antiperovskite Sr₃NSb in #221 was studied in r2SCAN, where its V/N equals 28.0 Å³ per atom.

Within r2SCAN, the point defect Sn_V in BaRuV₂O₈ in #164 (1 in 6) is found to have a mean dopant–neighbour distance over the 4 closest atoms of 1.952 angstrom and a relative change in mean atomic volume of -4.624 %.

Within HISS, Cs₃Rb₂CuSb₂ in #166 is found to have a calculated min. direct gap of 2.030 eV.

The point defect Vac_Cs⁰ in Cs₂KRhF₆ in #225 (40-atom cell, from the pure elements) was studied in HSE06 (remark: doubtful: it includes the strain energy of another functional's geometry), where its E_form equals 5.10 eV.

The (11-20) surface of Ta2WMoP4 in P-6m2 (4.9 Å film) was studied in r2SCAN, where its surface energy equals 2.28 J m-2.

Within HSE06, MgZn2S2Se in Imm2 is found to have a calculated min. direct gap of 3.174 eV.

Within r2SCAN, a neutral Sc vacancy in LiScPdSn in F-43m (32-atom cell, from the pure elements) is found to have an E_form of 1.18 eV.

The (112̄0) surface of TlCdSbCl₆ in #149 (3.4 Å film) was studied in HSEsol, where its calculated min. direct gap equals 3.161 eV.

Within SOGGA, KRhSeS in #12 is found to have a hole effective mass mh* harmonically averaged over directions of 1.255 m₀, a G_VRH of 33.40 GPa, a VRH-averaged elastic modulus E of 85.61 GPa, a Hill-averaged Poisson ratio of 0.281, a polycrystalline longitudinal sound velocity of 4.673 km s⁻¹ and a polycrystalline shear wave velocity of 2.577 km s⁻¹.

The (110) surface of Ta₅Mn₄Rh in #123 (8.5 Å film) was studied in PBEsol, where its work function Φ equals 4.66 eV.

Within r2SCAN, ZrTi₂Pd₃GeSi₂ in #8 is found to have a density of 6.674 g/cm³, an average nearest-neighbour interatomic distance of 2.527 angstrom, a lattice constant a of 13.95 angstrom, a b of 4.205 angstrom, a length of lattice vector c of 5.956 angstrom and a conventional unit cell angle β of 115.3 °.

MgCd₃Ta₂Pd₁₈ in #107 was studied in MACE-MPA-0 (machine-learned potential), where its G_VRH equals 58.00 GPa, its VRH-averaged elastic modulus E equals 153.3 GPa, its largest normal-mode wavenumber at the simulation cell's Brillouin-zone center equals 229.8 cm^-1, its formation energy referenced to the P4/mmm phases of Mg₂TaPd₉ and Cd₂TaPd₉ equals 0.564 meV/atom, its Hill-averaged Poisson ratio equals 0.322 and its polycrystalline longitudinal sound velocity equals 4.412 km s⁻¹.

Within PBEsol, the (001) surface of Np₂Se₅ in #137 (5.2 Å film) (remark: doubtful: the k-mesh, or the interpolation on it, may be too coarse) is found to have a maximum local spin moment of 3.441 Bohr magnetons.

Within HSE06, the (110) surface of HfZrBi in #107 (7.9 Å film) is found to have a work function Φ of 3.77 eV.

Ba₉LaAu₄Bi₂ in #12 (far pair) was studied in PBEsol (remark: doubtful), where its pair interaction energy E_int (negative values indicate attraction) equals -0.063 eV.

GaTaO₄ in #33 was studied in r2SCAN, where its calculated band gap equals 3.72 eV. When GaTaO4 (P2/c) is measured, the band gap is 4.61 eV (powder, diffuse reflectance).